CaMnCl4 in P2/m, monoclinic by LDA+U -> largest single-site spin moment (m_max) 4.622 μ_B
manganese(III) fluoride in C2/c, monoclinic, spins up-up-down-down by WC -> largest single-site spin moment (m_max) 3.392 μ_B, energy relative to the ferromagnetically initialized state 70.76 meV per Mn atom; vs experiment: MnF3 (monoclinic, C2/c): ordered moment 4 μB (for Mn, neutron diffraction)
MnZnF4 in Pnc2, orthorhombic by r2SCANh (remark: not the ground state) -> largest single-site spin moment (m_max) 4.441 μ_B
CeAg3As2 in P-3m1, trigonal by DFT-HSE06 -> largest single-site spin moment (m_max) 0.985 μ_B
lanthanum ferrite in Imma, orthorhombic by DFT-HSE06 -> largest single-site spin moment (m_max) 4.188 μ_B; vs experiment: LaFeO3 (orthorhombic perovskite, Pnma): ordered moment 4.6 μB (for Fe)
BaLaNiSbO6 in Cm, monoclinic, at 8 GPa by DFT-PBEsol -> largest single-site spin moment (m_max) 1.533 μ_B
K2BaMnV2O8 in P-3m1, trigonal, +1% biaxial strain in the (11-20) plane by HSE12 -> largest single-site spin moment (m_max) 4.579 μ_B
C4H12CuN2O4 in P2_1/c, monoclinic, at 2 GPa by DD-r2SCANH -> largest single-site spin moment (m_max) 0.763 μ_B